DFT results

## CdSiO3 (space group C2/m), -4.5% biaxial strain in the (100) plane
HSE06@PBE results
calculated VBM–CBM gap: 3.80 eV
lab value: unstrained CdSiO3 (P21/c): band gap 5.1 eV (powder, 10 K, synchrotron UV-VUV luminescence excitation edge)

## TiO2-B, uniaxially strained by -1% along [010]
TPSS results
calculated VBM–CBM gap: 2.90 eV
lab value: TiO2 (TiO2 (B), C2/m): band gap 3.0 eV (n-type)

## double perovskite MgBa2TeO6, in the MgPb2TeO6 lattice
LAK results
calculated VBM–CBM gap: 3.40 eV

## TaMoN2 (space group P-6m2)
MS2 results
calculated VBM–CBM gap: 0.00 eV

## BaSrZr2O6 (space group Pmm2), uniaxially strained by -1.5% along [001]
r²SCAN results
calculated VBM–CBM gap: 3.81 eV

## ordered CdS0.5Se0.5 (space group P3m1)
LDA results
calculated VBM–CBM gap: 0.75 eV

## WO3 (space group Pm-3m), +1% biaxial strain in the (001) plane
GW (G₀W₀@PBE) results
calculated VBM–CBM gap: 0.98 eV
lab value: unstrained WO3 (P21/c): band gap 2.6 eV (bulk)

## Ti3Mn3InSb (space group Amm2)
WC results
remark: doubtful
calculated VBM–CBM gap: 0.00 eV

## Ti2PdRuSi4 (space group Pm), P = 3 GPa
WC results
calculated VBM–CBM gap: 0.00 eV

## In4AlBN6 (space group P3m1)
GGA-PBEsol results
remark: doubtful: the gap is so narrow that the bands may be crossed or inverted
calculated VBM–CBM gap: 0.10 eV

## Y3Ga2Al3N8 (space group Pm), on the lattice of In3Ga2Al3N8
GGA-PBEsol results
calculated VBM–CBM gap: 1.96 eV

## CaMg2As2 (space group P-3m1), +1.6% isotropic strain within the (0001) plane
GW (G₀W₀@PBE) results
calculated VBM–CBM gap: 1.87 eV